First-principles data

HSE06 gives CoNi₃Si₄ in R3, No. 146 (+3% (112̄0) biaxial strain) a density of states within about 0.2 eV of the Fermi level of 0.178 states/eV per atom.
MACE-MPA-0 (machine-learned potential) predicts that Mn₃Co₃Ni₄ in P3m1, No. 156 has a lowest optical phonon at the zone centre (negative if imaginary) of 43.50 cm⁻¹.
PBEsol predicts that scheelite-type calcium molybdate in I4₁/a, No. 88 has a calculated band gap of 3.37 eV. When it is measured, the band gap is 4.5 eV (tetragonal scheelite, single crystal, optical absorption).
r²SCAN predicts that InGa4P2As3 in Imm2 has an energy of formation of -0.44 eV per atom.
DD-r²SCANH predicts that C₃H₁₂AlN in R3m, No. 160 (+2.4% (112̄0) biaxial strain) has a calculated smallest direct gap of 9.073 eV.
PBEsol+D3(BJ) gives SiH₂Br₂ in C2/c, No. 15 (2 GPa) (remark: doubtful: it relaxed to a cell whose proportions differ from the given one's by over 8%) a volume of 16.8 Å³ per atom.
PBEsol predicts that CoAu2Pd in P4/mmm has a net moment of 0.49 μB per atom.
LDA gives beta-O in R-3m a net moment of 1.00 μB per atom.
HSE03 predicts that Hf₃Ge₂ in P4/mbm, No. 127 has a volume of 18.9 Å³ per atom.
HSE06 gives Ba₂Zn₇Sn in P4̄m2, No. 115 a density of states within about 0.2 eV of the Fermi level of 0.504 states/eV per atom.
r²SCAN predicts that AgC₅N₆H₃ in P2₁/c, No. 14 (uniaxial strain ε = +1.2% along [001]) has a volume of 10.8 Å³ per atom. In the lab, unstrained AgC5N6H3 (P21/c) shows a volume of 10.72 Å³/atom (273 K, diffraction).
RS-DDH gives Pb₂CdS₂Se in Immm, No. 71 a calculated band gap of 0.81 eV.
PBEsol gives potassium hexachloroplatinate(IV) in P4/mnc, No. 128 a static permittivity of 8.1.
r²SCAN gives TlYbBr3 in Pm-3m (on the lattice of CsYbBr3) (remark: 4f levels left out) a shear modulus (Hill average) of 11.59 GPa, a Young's modulus (Hill average) of 29.65 GPa, an elastic constant C11 of 52.24 GPa, an elastic constant C12 of 7.49 GPa and an elastic constant C44 of 7.22 GPa.
PBEsol predicts that Pt2Al in Pnma (+2.4% biaxial strain in the (010) plane, other dimensions held) has a density of states within about 0.4 eV of the Fermi level of 0.384 states/eV per atom, an energy relative to the unstrained cell of 23.52 meV/atom and a mean in-plane stress, positive in tension of 10.18 GPa.
PBEsol gives MnIrCoAl in P4₂/mmc, No. 131 a density of states within about 0.4 eV of the Fermi level of 0.432 states/eV per atom, a spin polarisation near the Fermi level of 67.51 %, a largest spin moment on one atom of 2.961 μB and an energy relative to the F-43m order of 3.448 meV/atom.
r²SCAN predicts that NaSrHfNbO₆ in P4/nmm, No. 129 has a volume of 13.1 Å³ per atom.
PBEsol gives Pb3Mg2Se5 in R-3m (on the lattice of Pb3Cd2Se5) a mean electron mass of 0.25 electron masses.
PET-OMat-S (machine-learned potential) gives ScZn3AlO6 in R3m a volume of 11.6 Å³ per atom.
SCAN+rVV10 gives Ni8Mg in I4/mmm (on the lattice of Ni8Al) a density of states within about 0.2 eV of the Fermi level of 0.955 states/eV per atom, a spin polarisation near the Fermi level of -65.74 % and a largest spin moment on one atom of 0.610 μB.
r²SCAN gives NiSn₂ in I4/mcm, No. 140 a volume of 18.8 Å³ per atom.
PBEsol gives Ti₃Ru₂Al in P4/mmm, No. 123 (cell parameters taken from Ti₃Cu₂Al) a calculated band gap of 0.00 eV.
LDA predicts that aluminium vanadate in Cmcm, No. 63 (remark: doubtful) has a mean electron mass of 2.18 electron masses.
HSE06 gives TiRu₂Si in Fm3̄m, No. 225 (uniaxial strain ε = +0.5% along [110]) a calculated band gap of 0.73 eV. When unstrained TiRu2Si (Fm-3m) is measured, the band gap is 0.24 eV (polycrystal).